DFT results

When BaNd2Ti3O10 (space group P21/m) is calculated with r²SCANh (remark: it relaxed far from the starting structure), the high-frequency dielectric constant ε$_∞$ is 4.60.
When cubic TlCl (space group Pm$\bar{3}$m) is calculated with PBEsol, the high-frequency dielectric constant ε$_∞$ is 5.84. Experimentally, it has an electronic permittivity of 5.1 (table mostly at 300 K).
When cubic perovskite KZnF$_3$ is calculated with revPBE+D3, the high-frequency dielectric constant ε$_∞$ is 2.35. As measured, it has an electronic permittivity of 2.17 (single crystal, infrared reflectivity at room temperature).
We ran r²SCANh on kyawthuite (BiSbO$_4$) (space group C2/c) and found that its high-frequency dielectric constant ε$_∞$ is 4.67.
When monoclinic LiYbW$_2$O$_8$ (space group P2/c) (on the HSE06+D3 structure) is calculated with HSE06, the high-frequency dielectric constant ε$_∞$ is 3.95.
When ceria (CeO2) (space group Fm-3m) is calculated with r²SCAN, the high-frequency dielectric constant ε$_∞$ is 7.02. In the lab, it shows an electronic permittivity of 5.31 (single crystal, transmissivity and reflectivity).
We ran PBE on chalcopyrite ZnSiP$_2$ (space group I$\bar{4}$2d) and found that its high-frequency dielectric constant ε$_∞$ is 10.6. In experiments on ZnSiP2 (I-42d), the electronic permittivity is 9.4 (in the basal plane).
We ran LDA on cubic BP and found that its high-frequency dielectric constant ε$_∞$ is 9.18. In experiments on BP (F-43m), the electronic permittivity is 8.2 (zinc-blende).
We ran PBEsol on aragonite CaCO$_3$ and found that its high-frequency dielectric constant ε$_∞$ is 2.95. As measured, CaCO3 (R-3c) has an electronic permittivity of 2.17 (along c, infrared reflectance).
We ran PBEsol on zinc-blende ZnSe (space group F-43m) and found that its high-frequency dielectric constant ε$_∞$ is 7.44. When it is measured, the electronic permittivity is 6.1 (zincblende).
We ran HSE06 on orthorhombic TbFeO$_3$ (space group Pnma) (on the r2SCAN structure) (remark: on the structure from r²SCAN) and found that its high-frequency dielectric constant ε$_∞$ is 5.01. As measured, TbFeO3 (Pnma) has an electronic permittivity of 4.82 (orthorhombic perovskite, single crystal, along a, 300 K, infrared reflectivity fit).
We ran r²SCAN on β-GaS (space group P63/mmc) and found that its high-frequency dielectric constant ε$_∞$ is 5.55. When it is measured, the electronic permittivity is 5.3 (hexagonal, along c).
When diopside (CaMgSi$_2$O$_6$) is calculated with RPBE, the high-frequency dielectric constant ε$_∞$ is 2.95.
We ran BLYP on LaPO4 (space group P21/c) and found that its high-frequency dielectric constant ε$_∞$ is 3.45.
We ran PBE0 on geikielite (MgTiO$_3$) (space group R$\bar{3}$) and found that its high-frequency dielectric constant ε$_∞$ is 4.06.
We ran RPBE on cubic BN and found that its high-frequency dielectric constant ε$_∞$ is 4.64. Experimentally, BN (F-43m) has an electronic permittivity of 4.5 (zincblende).
When ZB GaAs (on the r2SCAN+D4 structure) is calculated with r²SCAN, the high-frequency dielectric constant ε$_∞$ is 11.4. When it is measured, the electronic permittivity is 10.9 (used at 9-11 um).
We ran r²SCAN+D3 on zinc-blende CuCl (space group F$\bar{4}$3m) and found that its high-frequency dielectric constant ε$_∞$ is 4.53. Measurements on CuCl (F-43m) find an electronic permittivity of 3.57 (square of refractive index).
When rock-salt CaSe (space group Fm-3m) is calculated with revPBE+D3, the high-frequency dielectric constant ε$_∞$ is 5.68. As measured, it has an electronic permittivity of 5.1 (rock-salt).
When BiCu$_3$O$_2$(SeO$_3$)$_2$Cl francisite (on the r2SCAN+D3 structure) is calculated with HSE06 (remark: on the structure from r²SCAN+D3), the high-frequency dielectric constant ε$_∞$ is 3.96.
When B1 SrSe (on the r2SCAN+rVV10 structure) is calculated with r²SCAN+rVV10 with independent particles and r²SCAN+rVV10's gap, the high-frequency dielectric constant ε$_∞$ is 5.00. As measured, it has an electronic permittivity of 4.33 (rock salt (B1)).
When B1 KCl (on the r2SCAN+rVV10 structure) is calculated with r²SCAN+rVV10 with independent particles and r²SCAN+rVV10's gap, the high-frequency dielectric constant ε$_∞$ is 2.48. When KCl (Fm-3m) is measured, the electronic permittivity is 2.2.
When fluorite CaF$_2$ is calculated with PBE, the high-frequency dielectric constant ε$_∞$ is 2.26. Measurements on it find an electronic permittivity of 2.045 (fluorite).
We ran HSEsol on CdCl2-type CoCl2 (space group R-3m) and found that its high-frequency dielectric constant ε$_∞$ is 3.26.
We ran r²SCAN on zincospiroffite (Zn$_2$Te$_3$O$_8$) (on the r2SCAN+D4 structure) and found that its high-frequency dielectric constant ε$_∞$ is 4.12.
When Nd2Ti2O7 (space group P21) is calculated with r²SCAN+D3, the high-frequency dielectric constant ε$_∞$ is 5.10.
We ran PBE0 on chalcopyrite ZnGeP$_2$ (space group I$\bar{4}$2d) and found that its high-frequency dielectric constant ε$_∞$ is 9.43. Experiment gives it an electronic permittivity of 10.07 (chalcopyrite).
When tetragonal CdP$_2$ is calculated with HSE06, the high-frequency dielectric constant ε$_∞$ is 8.15. Experiment gives CdP2 (tetragonal) an electronic permittivity of 7.7 (single crystal, along c, 300 K, infrared reflectivity oscillator fit).
When cubic LiI (space group Fm$\bar{3}$m) is calculated with r²SCAN+D3, the high-frequency dielectric constant ε$_∞$ is 3.89. Measurements on it find an electronic permittivity of 3.8.
We ran PBE+D3 on cubic perovskite RbCoF$_3$ and found that its high-frequency dielectric constant ε$_∞$ is 3.13. In the lab, it shows an electronic permittivity of 2.18 (infrared reflectivity fit).
When rock-salt NiO is calculated with HSE06, the high-frequency dielectric constant ε$_∞$ is 5.11. In experiments on it, the electronic permittivity is 5.7 (298 K).
When cubic Sr$_2$AlNbO$_6$ (space group Fm$\bar{3}$m) is calculated with revPBE, the high-frequency dielectric constant ε$_∞$ is 4.57.